Computed values

formula; symmetry; case; lab value; method; volume [Å³ per atom]
Ga₈CoLa₂; P4/mmm; -2% uniaxial strain along [100]; -; r2SCAN; 19.4
Co₂Fe₂Mn₃; Fmmm; at 6 GPa; -; SevenNet-l3i5 (machine-learned potential); 11.1
WTiV₂S₈; Pmm2; -; -; HSE06+D3(BJ); 16.8
CoFeTiGe; F-43m; -; -; MACE-MPA-0 (machine-learned potential); 12.1
Hf2SnO; Cc; -; -; MACE-MPA-0 (machine-learned potential); 17.9
LaCu2BiS4; P2/m; -; -; r2SCAN; 21.0
MoV₂O₈; Cmm2; -1% biaxial strain in the (010) plane; unstrained MoV2O8 (Cmm2): volume 13.18 Å³/atom (diffraction); PBEsol; 12.7
Sn₂NbS₂Se₄; P3m1; -2.4% biaxial strain in the (0001) plane; -; SCAN+rVV10; 23.1
Al₂NiCoIr₂Hf₂; P-4m2; +2% uniaxial strain along [100]; -; PBEsol; 14.7
Ga4BP5; R3m; -; -; r2SCAN; 18.5
Al₃Cu₃Ru₄; Cm; +1.6% biaxial strain in the (001) plane; -; r2SCAN; 13.2
Al₂Pt₆Ni₃Ir; P3m1; -; -; PBEsol; 13.8